Calculated properties

LDA run on cubic TaCoSi (F-43m, no. 216) finished: lowest optical-branch frequency at the BZ center (negative for an imaginary mode) = 275.6 1/cm
PET-OMat-S (machine-learned potential) run on tetragonal HfCoAl₅ (P4/mmm, no. 123) finished: lowest optical-branch frequency at the BZ center (negative for an imaginary mode) = 143.2 1/cm
SevenNet-0 (machine-learned potential) run on tetragonal Hf₂Ti₂BiSb (I4mm, no. 107) finished: lowest optical-branch frequency at the BZ center (negative for an imaginary mode) = 51.30 1/cm
EAM (force field) run on trigonal Ti₅Co₇ (P-3m1, no. 164) finished: lowest optical-branch frequency at the BZ center (negative for an imaginary mode) = 44.48 1/cm
LDA run on cubic LiTaIrAl (F-43m, no. 216) finished: lowest optical-branch frequency at the BZ center (negative for an imaginary mode) = 177.6 1/cm
GGA-PBEsol run on tetragonal RbCuGe₂ (P4₂/mmc, no. 131) (remark: doubtful: it relaxed to a cell whose proportions differ from the given one's by over 8%) finished: lowest optical-branch frequency at the BZ center (negative for an imaginary mode) = -68.53 1/cm
vdW-DF-C09 run on hexagonal KNbS₂ (P-6m2, no. 187) finished: lowest optical-branch frequency at the BZ center (negative for an imaginary mode) = 123.3 1/cm
PET-OMAD-S (machine-learned potential) run on cubic Au₂CuIn (Fm-3m, no. 225) finished: lowest optical-branch frequency at the BZ center (negative for an imaginary mode) = 77.48 1/cm
CHGNet 0.3.0 (machine-learned potential) run on KMnVF6 (P312) finished: lowest optical-branch frequency at the BZ center (negative for an imaginary mode) = 78.64 1/cm
rVV10 run on Sn2CdO2I2 (C2/m) finished: lowest optical-branch frequency at the BZ center (negative for an imaginary mode) = 43.73 1/cm
GGA-PBEsol run on ferruccite (NaBF4) (Cmcm) finished: lowest optical-branch frequency at the BZ center (negative for an imaginary mode) = 42.18 1/cm, direction-averaged optical dielectric constant = 1.785, mean long-wavelength refractive index = 1.336 [observed: refractive index 1.301 (at 589 nm, least principal value, optical mineralogy)]
SevenNet-l3i5 (machine-learned potential) run on hexagonal Co₂Au₂InSb (P-6m2, no. 187) finished: lowest optical-branch frequency at the BZ center (negative for an imaginary mode) = -103.5 1/cm
PET-OMat-S (machine-learned potential) run on tetragonal Ba₂Zn₇Tl (P-4m2, no. 115) finished: lowest optical-branch frequency at the BZ center (negative for an imaginary mode) = 39.59 1/cm
CHGNet 0.3.0 (machine-learned potential) run on tetragonal Sc₂VAsO₈ (I-4, no. 82) finished: lowest optical-branch frequency at the BZ center (negative for an imaginary mode) = 144.0 1/cm
PET-OMat-S (machine-learned potential) run on HfZrCo2Zn2 (Amm2) finished: lowest optical-branch frequency at the BZ center (negative for an imaginary mode) = 119.1 1/cm
PET-OMAD-S+D3(BJ) (machine-learned potential) run on triclinic C₁₃H₁₆Ru (P-1, no. 2), under an applied pressure of 8 GPa finished: lowest optical-branch frequency at the BZ center (negative for an imaginary mode) = 79.63 1/cm
MACE-MPA-0 (machine-learned potential) run on monoclinic IrCo₂NiGe₄ (Pm, no. 6) finished: lowest optical-branch frequency at the BZ center (negative for an imaginary mode) = 89.07 1/cm
r2SCAN+D3(BJ) run on monoclinic Sn₃Si₂GeN₈ (Cm, no. 8), under an applied pressure of 10 GPa finished: lowest optical-branch frequency at the BZ center (negative for an imaginary mode) = 110.1 1/cm, direction-averaged optical dielectric constant = 6.030, mean long-wavelength refractive index = 2.456
SG4 run on trigonal AgLi₂IrH₆ (P-3m1, no. 164) finished: lowest optical-branch frequency at the BZ center (negative for an imaginary mode) = -192.9 1/cm, direction-averaged optical dielectric constant = 4.205, mean long-wavelength refractive index = 2.051, Δn (ne − no) = 0.230
SevenNet-l3i5 (machine-learned potential) run on tetragonal Pt₃Cu₅ (P4mm, no. 99) finished: lowest optical-branch frequency at the BZ center (negative for an imaginary mode) = 89.77 1/cm
PET-OMAD-S (machine-learned potential) run on tetragonal TaNbRh₆ (P4/mmm, no. 123) finished: lowest optical-branch frequency at the BZ center (negative for an imaginary mode) = 123.5 1/cm
PET-OMat-S (machine-learned potential) run on UCoSn5 (P4/mmm) finished: lowest optical-branch frequency at the BZ center (negative for an imaginary mode) = 53.22 1/cm
PET-OMat-S (machine-learned potential) run on Ru3RhAl4 (Cmmm) finished: lowest optical-branch frequency at the BZ center (negative for an imaginary mode) = 131.3 1/cm
PET-MAD-S 1.6 (machine-learned potential) run on monoclinic Ti₄Mo₃ (Cm, no. 8) finished: lowest optical-branch frequency at the BZ center (negative for an imaginary mode) = 121.4 1/cm